| Compound | Space group | Case | Theory | Remark | Result | lab value |
|---|---|---|---|---|---|---|
| potassium tetrafluoroindate (KInF₄) | I-4m2 | - | revPBE | - | hole mass (harmonic mean over directions) 5.020 m_e | - |
| Zn₅S₄Se | R3m | - | DFT-LDA | - | volume 19.6 Å³ per atom | - |
| zinc-blende aluminium phosphide | - | (111) plane strained biaxially by +2% | GGA-PBEsol | - | static dielectric constant 10.8 | unstrained AlP (F-43m): static permittivity 9.8 (300 K) |
| Hg₄SSeTe₂ | Pm | - | GGA-PBE | - | mean distance from the Hg site to its 4 nearest neighbours 2.776 Å | - |
| cubic perovskite SrNbO₃ | Pm-3m | +1% strain applied along the [001] axis | GGA-PBEsol | - | volume 13.0 Å³ per atom | unstrained SrNbO3 (Pnma): volume 13.07 Å³/atom (diffraction) |
| scandium indium nitride (Sc₃InN₄) | P4/mmm | - | GGA-PBE | - | volume 11.9 Å³ per atom | - |
| Li2PtF6 | P42/mnm | - | PW91 | doubtful | mean electron effective mass 2.20 electron masses | - |
| hafnium titanium carbide (HfTiC₂) | Pmmn | (010) plane strained biaxially by +0.75% | GGA-PBE | - | longest distance from C to its first shell of neighbours 2.331 Å; strain normal to the (010) plane -0.334 % | - |
| Ca₆SnSiN₂ | Fm-3m | - | GGA-PBEsol | - | bulk modulus 60 GPa | - |
| PtCu4 | R-3m | +1% biaxial strain in the (0001) plane | WC | - | density of states within about 0.2 eV of the Fermi level 0.334 states/eV per atom; energy relative to the unstrained cell 3.202 meV/atom; mean in-plane stress, positive in tension 3.416 GPa | - |
| cadmium mercury zinc sulfide (CdHg₃Zn₂S₆) | P3m1 | - | r2SCAN meta-GGA | doubtful | formation energy -0.52 eV per atom | - |
| PtNi₂ intermetallic | P2/m | (001) plane strained biaxially by +1.5% | PET-OMat-S (machine-learned potential) | - | volume 12.8 Å³ per atom | - |
| thallous carbonate (Tl₂CO₃) | C2/m | (010) plane strained biaxially by +4.5% | GGA-PBEsol | - | energy relative to the unstrained cell 7.128 meV/atom; mean in-plane stress, positive in tension 1.574 GPa | - |
| magnesium cadmium tin oxide (MgCdSn₂O₆) | R3 | (0001) plane strained biaxially by -1% | HSE06@PBE | - | calculated smallest direct gap 3.518 eV | - |
| PbTi2SnO6 | P4/mmm | - | GGA-PBEsol | - | calculated band gap 1.26 eV | - |
| α-quartz silicon dioxide | - | - | PET-OMat-S (machine-learned potential) | - | volume 13.3 Å³ per atom | volume 12.56 Å³/atom (diffraction) |
| Ag₂CuSn intermetallic | P3m1 | at a pressure of 10 GPa | PET-OMat-S (machine-learned potential) | - | volume 16.8 Å³ per atom | - |
| indium scandium gallium nitride (In₂Sc₄GaN₇) | Imm2 | - | GGA-PBE | - | formation energy -0.95 eV per atom | - |
| magnesium mercury telluride (Mg₃HgTe₄) | R3m | - | GGA-PBE | - | volume 35.0 Å³ per atom | - |
| Sc₂CuGa₈ intermetallic | P4/mmm | - | r2SCAN+SOC | - | density of states within about 0.4 eV of the Fermi level 0.354 states/eV per atom | - |
| zirconium tungsten aluminum carbide (ZrWAlC) | P-3m1 | ordered, space group P3m1, 0% unlike pairs | r2SCAN meta-GGA | - | calculated band gap 0.00 eV | - |
| indium scandium oxide (InSc₃O₆) | Cm | (010) plane strained biaxially by +2.4% | GGA-PBE | - | longest distance from O to its first shell of neighbours 2.447 Å; strain normal to the (010) plane -1.320 % | - |
| Cd2HgTe3 | I-4m2 | - | HSE06@PBE | doubtful: the k-mesh, or the interpolation on it, may be too coarse | calculated band gap 0.87 eV | - |
| tungsten molybdenum selenide (WMoSe₄) | - | two-dimensional structure, -0.8% in-plane biaxial strain | PET-OMat-S (machine-learned potential) | - | energy relative to the unstrained cell 1.661 meV/atom; mean in-plane stress, positive in tension -1.059 N/m | - |
| In2Ca2AsSb | P4mm | - | GGA-PBE | - | formation energy -0.53 eV per atom | - |
| cadmium(II) telluride (CdTe) | - | +2.4% strain applied along the [110] axis | r2SCAN meta-GGA | - | density 5.612 g/cm³; mean distance to the nearest neighbour 2.842 Å; shortest distance from Cd to its first shell of neighbours 2.842 Å; longest distance from Cd to its first shell of neighbours 2.853 Å; mean transverse strain -0.820 % | unstrained CdTe (F-43m): density 5.86 g/cm³ (300 K) |
| Ca₃AsCl₃ | Pm-3m | - | r2SCAN meta-GGA | - | hole mass (harmonic mean over directions) 0.445 m_e | - |
| cadmium manganese telluride (CdMnTe₂) | Cm | [100], [010] shear strain component = +0.75% | HSEsol | - | net magnetic moment 0.00 μB per atom | - |
| PbHfO2S | P4/mmm | at 10 GPa | PET-OMAD-S (machine-learned potential) | - | volume 15.9 Å³ per atom | - |
| yttrium scandium indium nitride (YSc₂In₃N₆) | Cm | (001) plane strained biaxially by -1.2% | GGA-PBE | - | volume 12.7 Å³ per atom | - |
| Zn4Se3Te | Cm | - | DFT-LDA | - | mean electron effective mass 0.09 electron masses | - |
| CoMgCr4O8 | F-43m | - | r2SCAN meta-GGA | not the ground state; doubtful | hole mass (harmonic mean over directions) 3.091 m_e | - |